Simulation summary

At the DD-r²SCANH with spin-orbit coupling level, hexagonal Ag₃Mg₂TaO₆ [P6₃22, hexagonal] shows a calculated band gap E_g of 3.4 eV.

According to TASK, orthorhombic BaY₂MgO₅ [Immm, orthorhombic] has a calculated band gap E_g of 4.5 eV.

According to HSE06+D3, trigonal MgBe₂N₂ [P3̄m1, trigonal] has a calculated band gap E_g of 5.5 eV.

According to DFT (r2SCAN), κ-carbide Co₃AlC has a calculated band gap E_g of 0.0 eV.

At the hybrid DFT (HSE06) level, hexagonal RbAs₄O₆I [P6/mmm, hexagonal] shows a calculated band gap E_g of 3.6 eV.

At the DFT (r2SCAN) level, tetragonal HfCoGa₅ [P4/mmm, tetragonal] shows a calculated band gap E_g of 0.0 eV.

At the DFT (r2SCAN) level, K3IrCl6 [P21/c] shows a calculated band gap E_g of 2.5 eV.

At the r²SCAN+rVV10 level, monoclinic Ga₂Se₂S [Cc, monoclinic] shows a calculated band gap E_g of 2.1 eV.

At the hybrid DFT (HSE06) level, RbMgH3 [Pm-3m] shows a calculated band gap E_g of 3.2 eV.

At the an optimally tuned hybrid with spin-orbit coupling level, rhombohedral CaPtF₆ (calcium hexafluoroplatinate(IV)) [R3̄, rhombohedral] shows a calculated band gap E_g of 7.6 eV.

In the lab, Cu2ZnGeS4 (I-4) shows a band gap of 2.11 eV (10 K, optical transmission). At the HSE06+D3 level, kesterite CZGS shows a calculated band gap E_g of 2.2 eV.

In the lab, PbCu2O2 (C2/c) shows a band gap of 1.7 eV (powder, optical measurement). According to hybrid DFT (HSE06), monoclinic PbCu₂O₂ [C2/c, monoclinic] has a calculated band gap E_g of 1.6 eV.

At the hybrid DFT (HSE06) level, monoclinic Pb₂PtBr₆ [P2₁/c, monoclinic] shows a calculated band gap E_g of 2.9 eV.

At the DFT (r2SCAN) level, Sc2Hf [C2/m] shows a calculated band gap E_g of 0.0 eV.

At the hybrid DFT (HSE06) level, monoclinic Li₁₁Ta₃O₁₂F₂ [C2/m, monoclinic] shows a calculated band gap E_g of 4.4 eV.

According to GW (G0W0@r²SCAN), 9R perovskite barium metasilicate has a calculated band gap E_g of 6.4 eV.

As measured, GeS (orthorhombic, Pnma) has a band gap of 1.65 eV (direct). According to hybrid DFT (HSE06), trigonal GeS (germanium(II) sulfide) [P3̄m1, trigonal] has a calculated band gap E_g of 2.0 eV.

According to an optimally tuned hybrid with spin-orbit coupling, NaYO2 [R-3m] has a calculated band gap E_g of 7.1 eV.

At the hybrid DFT (HSE06) level, KAcMo2O8 [I-4] shows a calculated band gap E_g of 5.2 eV.

According to DFT (r2SCAN), rhombohedral Li₄NCl [R3̄m, rhombohedral] has a calculated band gap E_g of 2.3 eV.

At the hybrid DFT (HSE06) level, hexagonal Ba₂Sb [P6₃/mmc, hexagonal] shows a calculated band gap E_g of 0.0 eV.

According to hybrid DFT (HSE06), tetragonal ThTeF₂ [P4/nmm, tetragonal] has a calculated band gap E_g of 2.6 eV.

At the hybrid DFT (HSE06) level, orthorhombic BaCu₃Se₃ [Cmcm, orthorhombic] shows a calculated band gap E_g of 0.0 eV.

According to hybrid DFT (HSE06), rhombohedral BaSnAs₂O₆ [R3̄m, rhombohedral] has a calculated band gap E_g of 4.2 eV.